| crystal | symmetry | method | remark | result | experimental value |
|---|---|---|---|---|---|
| Sc3AlTe6 | Cmc21 | r2SCAN+rVV10 | - | computed direct band gap 0.91 eV; computed band gap with SOC 0.84 eV | - |
| AgTaMoO6 | P-31c | HSE06 | - | computed direct band gap 2.26 eV; computed band gap with SOC 2.05 eV; computed SOC-corrected minimum direct gap 2.23 eV | - |
| siliceous ferrierite (SiO2) | Immm | HSE06 | - | computed direct band gap 7.48 eV; computed band gap with SOC 7.48 eV | SiO2 (P42/mnm): optical gap = 8.75 eV (single crystal, 290 K, optical absorption threshold); SiO2 (amorphous, fused silica): band gap = 8.9 eV |
| Ra2B2O5 | P-1 | r²SCAN | - | computed direct band gap 4.26 eV; computed band gap with SOC 4.00 eV | - |
| Mn5Sb(PO4)6 | P1 | r2SCAN+U | - | computed direct band gap 1.20 eV; computed band gap with SOC 1.17 eV | - |
| Ti3Sn2V(PO4)6 | R3 | HSE06 | - | computed direct band gap 1.65 eV; computed band gap with SOC 1.63 eV | - |
| Rb3LaPm2Te6 | C2/m | HSE06 | 4f levels left out | computed direct band gap 2.52 eV | - |
| Rb3NdTb2S6 | C2/m | HSE06 | 4f levels left out | computed direct band gap 3.51 eV | - |
| PHS2 | Pna21 | HSE06 | - | computed direct band gap 3.60 eV; computed band gap with SOC 3.46 eV | - |
| Am6TeO12 | R-3 | HSE06 | - | computed direct band gap 1.96 eV | - |
| Sr2Ca2Bi2Se | I4/mmm | HSE06 | - | computed direct band gap 0.95 eV; computed band gap with SOC 0.47 eV; computed SOC-corrected minimum direct gap 0.47 eV | - |
| Ba3PuRe2N8 | P-3m1 | HSE06 | - | computed direct band gap 2.08 eV | - |
| Sr2LaRuO6 | P21/c | HSE06 | - | computed direct band gap 2.71 eV | - |
| NaCr(SO4)2 | C2/m | HSE06 | - | computed direct band gap 4.96 eV | - |
| GaAmTeO6 | P-31c | HSE06 | - | computed direct band gap 3.27 eV | - |
| Ba2CoNbO6 | I4/mmm | HSE06 | - | computed direct band gap 2.62 eV | - |
| NaPb2LaBr8 | P2/m | HSE06 | - | computed direct band gap 4.04 eV; computed band gap with SOC 3.33 eV; computed SOC-corrected minimum direct gap 3.33 eV | - |
| hexagonal Ho2O3 | - | HSE06 | 4f levels left out | computed direct band gap 5.93 eV | Ho2O3 (Ia-3): band gap = 5.3 eV |
| Ta2FePdSn2 | I-42d | HSE06 | - | computed direct band gap 1.41 eV; computed band gap with SOC 0.94 eV; computed SOC-corrected minimum direct gap 1.33 eV | - |
| K3Tm2BiTe6 | C2/m | HSE06 | 4f levels left out | computed direct band gap 2.99 eV | - |
| Ti2F13 | P-1 | HSE06 | - | computed direct band gap 0.32 eV | - |
| Mg2NiO4 | Imma | HSE06 | - | computed direct band gap 2.26 eV; computed band gap with SOC 2.08 eV | - |
| AgCrSe2 | P63/mmc | HSE06 | - | computed direct band gap 1.84 eV | AgCrSe2 (R3m): smallest direct gap = 0.84 eV (film, 100 nm, optical absorption edge) |
| ordered Cs0.25Rb0.75Cl | Cmmm | HSE06 | - | computed direct band gap 6.27 eV; computed band gap with SOC 6.22 eV | - |
| AlCr2VO6 | R3 | HSE06 | - | computed direct band gap 3.14 eV | - |
| Cs4(HSeO4)(HSO4)3 | P1 | r²SCAN | - | computed direct band gap 5.01 eV | - |
| Cs5H2F3 | C2/m | HSE06 | - | computed direct band gap 4.49 eV; computed band gap with SOC 4.29 eV | - |
| ZrNb3S6 | P6322 | HSE06 | - | computed direct band gap 0.55 eV | - |
| CsTlSb | P-1 | HSE06 | - | computed direct band gap 0.15 eV; computed band gap with SOC 0.21 eV; computed SOC-corrected minimum direct gap 0.21 eV | - |
| TlHCl4 | C2/c | HSE06 | - | computed direct band gap 3.56 eV; computed band gap with SOC 3.44 eV; computed SOC-corrected minimum direct gap 3.57 eV | - |
| Cs2PaI2Cl4 | I4/mmm | r2SCAN+rVV10 | - | computed direct band gap 1.20 eV; computed band gap with SOC 1.05 eV | - |
| C17H13FO4S | P-1 | HSE06 | - | computed direct band gap 2.97 eV; computed band gap with SOC 2.87 eV | - |